intermetallic MgTaOs₂ (P4/mmm, No. 123) by PBEsol+SOC => Debye temperature ΘD from the average sound velocity 349.0 K
Cs2Mg2Zn6As3P3 (C2), C2 order with 67% unlike pairs by DFT-HSE06 => calculated direct gap Eg,dir 1.171 eV, relative energy taking the C2 atomic ordering with 73% unlike-species pairs as zero -0.020 meV per atom
Sb2TeSe2 (C2/m) by r2SCAN+D3(BJ) => mean atomic volume 29.1 Å^3/atom; vs measured: Sb2TeSe2 (R3m): volume = 28.79 Å³/atom (diffraction)
intermetallic Ti₃Fe₂Pd (P4/mmm, No. 123), +2% biaxial strain parallel to (001) by MACE-MPA-0 (machine-learned potential) => E_strain 3.523 meV per atom, average in-plane normal stress (+ tensile, − compressive) 2.023 GPa
intermetallic K₃AuSn₄ (Pmmn, No. 59), under 2 GPa pressure by DFT-HSE06 => calculated direct gap Eg,dir 0.830 eV
Al2GeS (I-42d) by optB88-vdW => electron effective mass m* 0.34 m₀
Ta11Cr (Cmmm) by mBEEF => calculated band-gap energy 0.00 eV
Be₂F₃I (Cm, No. 8) by HSE06+D3 => shortest Be–neighbor distance in the first coordination shell 1.545 angstrom, longest Be–neighbour distance in the first coordination sphere 1.567 angstrom
cadmium zinc oxide (CdZn₄O₅) (Immm, No. 71) by DFT-HSE06 => calculated direct gap Eg,dir 1.970 eV
C15 NbCo2 (Fd-3m) by PET-OMat-S (machine-learned potential) => mean atomic volume 12.6 Å^3/atom; vs measured: volume = 12.95 Å³/atom (diffraction)
rock-salt NpS by OFR2 => mean atomic volume 20.7 Å^3/atom
D022 Al₃V, +1% biaxial strain parallel to (110) by WC => mean atomic volume 14.8 Å^3/atom
BeP2 (P21/c) by DFT-HSE06 => cell length a 8.174 angstrom, lattice constant b 6.855 angstrom, cell length c 7.049 angstrom, density 2.444 g cm⁻³, average nearest-neighbor distance 2.142 angstrom, cell angle beta (conventional cell) 102.5 deg; vs measured: BeP2 (phase not stated): density = 2.49 g/cm³
Al₂NiCoIr₂Hf₂ (P4̄m2, No. 115), -2% strain applied along the [100] axis by DFT-PBEsol => mean atomic volume 14.5 Å^3/atom
TiAl3-type Pd3In (I4/mmm), -3% biaxial strain in the (001) plane by MS2 => D(E) averaged from about 0.2 eV below to about 0.2 eV above EF 0.563 states/eV per atom, ⟨vF⟩ 5.294 10⁵ m/s
C₅H₈O₃S₂ (P2₁/c, No. 14), under 1 GPa pressure by rVV10 => electron effective mass m* 2.01 m₀